First-principles data

1. monoclinic Ge₂SSe [P2₁/m]: rev-vdW-DF2 calculated widest gap near the Fermi level 0.923 eV, calculated gap between filled and empty levels 0.923 eV; vs measured: Ge2SSe (alloy, Pnma): band gap 1.38 eV (polarised absorption and photoreflectance)
2. trigonal YAl₂N₃ [P3̄m1], neutral point defect Va_Y, 24-atom cell: HSE06 hybrid DFT calculated widest gap near the Fermi level 0.997 eV, calculated gap between filled and empty levels 0.000 eV, net spin moment of the cell 2.997 μB, largest spin moment on one atom 0.290 μB